Calculated properties

AlMnTlF6 in P312, O_i^0, 27 atoms/cell | r2SCAN | computed maximum gap around the Fermi energy 1.252 eV | computed occupied-unoccupied gap 0.076 eV
Al2Ga4N3P3 in P2, V_Al^0 (site 2 of 2), 24 atoms/cell | HSE06 | computed maximum gap around the Fermi energy 0.582 eV | computed occupied-unoccupied gap 0.000 eV
TiZrBa2O6 in Fm-3m, F_i^0, 30 atoms/cell | r²SCANh | computed maximum gap around the Fermi energy 2.788 eV | computed occupied-unoccupied gap 2.788 eV | M_tot per cell 1 μ_B | highest spin moment of any atom 0.593 μ_B [observed: undoped TiZrBa2O6 (alloy, Pm-3m): band gap = 3.3 eV (diffuse reflectance)]
CsNa2As in Pmmn | HISS | computed maximum gap around the Fermi energy 0.962 eV | computed occupied-unoccupied gap 0.962 eV